First-principles data

According to DFT-r2SCAN, rhombohedral Pd$_{4}$In$_{3}$ (R-3, No. 148) has a volume of 17 Å³ per atom. At the rev-vdW-DF2 level, rhombohedral PbBi$_{2}$Se$_{4}$ (R-3m, No. 166) shows a volume of 29 Å³ per atom. At the phonons at Γ and the response to a field (r2SCAN+rVV10) level, MgCN2 (R-3m) shows a static permittivity, as AMSET was given it of 7.9 and a polar phonon's effective energy of 65 meV. At the AMSET without the carriers' screening of phonons (r2SCAN's bands fitted to HSE06's, with spin-orbit coupling) level, Cu2GaAlS4 (I-4) shows a share of polar phonons in the pure crystal's scattering of holes at 600 K of 97 %, a ratio of the best axis's peak power factor with holes at 600 K by AMSET to the worst axis's at that doping of 1.1, a peak power factor with holes at 600 K by AMSET along the best axis of 20.4 μW/(cm K²), a conductivity with 10¹⁹ holes per cm³ at 600 K by AMSET of 15 S/cm and a mobility with 10¹⁹ holes per cm³ at 600 K by AMSET of 9 cm²/(V s). At the DFT-r2SCAN level, the (001) surface of ScHf4N4 (I4/m) shows a surface energy of 1.6 J/m². At the DFT-HSE06 level, tetragonal ZnGa$_{2}$GeN$_{4}$ (I-42m, No. 121) shows a computed least direct gap of 3.00 eV, a density of 6.10 g/cm³ and an energy above competing phases of 9 meV/atom. In experiments on ZnGa2GeN4 (alloy, P63mc), the band gap is 3.02 eV. According to DFT-r2SCAN, hexagonal YGaO3 (P63cm) has a lattice thermal conductivity along a at 300 K by the Boltzmann equation in r2SCAN of 9.58 W/(m K), a lattice thermal conductivity along b at 300 K by the Boltzmann equation in r2SCAN of 9.58 W/(m K), a lattice thermal conductivity along c at 300 K by the Boltzmann equation in r2SCAN of 14.89 W/(m K), a free path beyond which half of the heat is carried at 300 K by the Boltzmann equation in r2SCAN of 101.9 nm, a mean lattice thermal conductivity with one isotope of each element at 300 K by the Boltzmann equation in r2SCAN of 11.37 W/(m K) and a share of the heat-carrying phonons' scattering that is by four-phonon collisions at 300 K by the Boltzmann equation in r2SCAN of 3.7 %. At the DFT-HSE06 level, double perovskite Ba$_{2}$CaTeO$_{6}$ shows a net moment of 0.0 μB per atom. According to DFT-HSE06, trigonal K$_{2}$SnAs$_{2}$S$_{6}$ (P-3, No. 147) has a computed least direct gap of 2.22 eV. At the r2SCAN+rVV10 level, CdGaSbS (R3m) shows a density of 5.21 g/cm³, an energy above competing phases of 14 meV/atom and a cohesive energy of 3.04 eV/atom. According to harmonic phonons (r2SCAN+U, with PBEsol+U's Born charges), rhombohedral LiCr(CO$_{3}$)$_{2}$ (R-3, No. 148) (element: Li) has a lowest optical phonon at Γ (negative if imaginary) by r2SCAN+U of 231 cm⁻¹, a highest phonon at Γ without the LO shift by r2SCAN+U of 1443 cm⁻¹, a lowest phonon among the waves that double the cell (negative if imaginary) by r2SCAN+U of 71 cm⁻¹, a most imaginary phonon (negative, or 0 if there is none) by r2SCAN+U of 0 cm⁻¹, a top of the phonon spectrum by r2SCAN+U of 1570 cm⁻¹ and a mean phonon frequency by r2SCAN+U of 599 cm⁻¹. At the r2SCAN+rVV10 level, HgSb2 (P-3m1) shows a density of 8.57 g/cm³, an energy above competing phases of 41 meV/atom, a cohesive energy of 2.05 eV/atom and a states at Fermi level of 0.318 per eV per atom. At the r2SCAN, for the best-conducting or the mean polarisation level, hexagonal InHf$_{3}$N$_{2}$ (P6$_{3}$/mmc, No. 194) (wavelength: 633, thickness: 10) (remark: above a zero of ε1 at 0.58 eV that is too damped to count) shows an energy of the lowest plasmon for the best-conducting or the mean polarisation of 15.10 eV. At the HSE06 with spin-orbit coupling where it matters, over all directions level, monoclinic Ag$_{2}$CdGeSe$_{4}$ (Pc, No. 7) (carriers: electrons) shows a mean electron mass of 0.12 electron masses. According to DFT-r2SCAN, InGeSe3 (P-31m) has a shear modulus of 13 GPa and a Young's modulus of 33 GPa. According to DFT-r2SCAN, a (0 1 0)-oriented surface of monoclinic Ge$_{5}$Te$_{6}$ (C2/c, No. 15) has an ionization potential of 4.7 eV. According to Eliashberg theory (on r2SCAN's linear response, with PBEsol's spin-orbit correction), hexagonal Ta$_{2}$SnC (P6$_{3}$/mmc, No. 194) (spin-orbit: if heavy) has a superconducting temperature by isotropic Eliashberg theory of 1.0 K, a superconducting temperature by anisotropic Eliashberg theory in r2SCAN, with any correction for spin-orbit coupling of 1.1 K, an electron-phonon coupling λ of 0.48, a logarithmic mean energy of the phonons that couple in r2SCAN, with any correction for spin-orbit coupling of 17.6 meV, a Sommerfeld coefficient γ in r2SCAN, with any correction for spin-orbit coupling of 4.93 mJ/(mol K²) and a London penetration depth without defects in r2SCAN, with any correction for spin-orbit coupling of 44 nm. According to DD-RSH-CAM with spin-orbit coupling, monoclinic CsBSe$_{3}$ (P2$_{1}$/c, No. 14) has a computed band gap of 3.4 eV. According to DFT-HSE06, tetragonal Ag$_{2}$HgI$_{4}$ (P-42m, No. 111) has a computed least direct gap of 2.03 eV and a computed band gap with spin-orbit coupling of 1.74 eV. As measured, Ag2HgI4 (I-4) has a band gap of 2.45 eV (nanostructure, diffuse reflectance). At the DFT-r2SCAN level, α-NaVO$_{3}$ (C2/c, No. 15) shows a bulk modulus of 37 GPa. According to DFT-r2SCAN, rhombohedral Gd$_{2}$H$_{4}$S (R-3m, No. 166) has a density of 6.73 g/cm³, an energy above competing phases of -23 meV/atom and a cohesive energy of 4.06 eV/atom. According to r2SCAN+rVV10, a (1 0 1)-oriented surface of monoclinic BiScO$_{4}$ (P2/c, No. 13) has a surface energy of 1.3 J/m². At the r2SCAN+D4 level, rhombohedral As$_{2}$Te$_{2}$Se (R-3m, No. 166) shows a shear modulus of 22 GPa and a Young's modulus of 53 GPa. According to DFT-PBEsol, a (1 0 0)-oriented surface of half-Heusler NiZnSb (NM calculation) has a work function of 4.4 eV.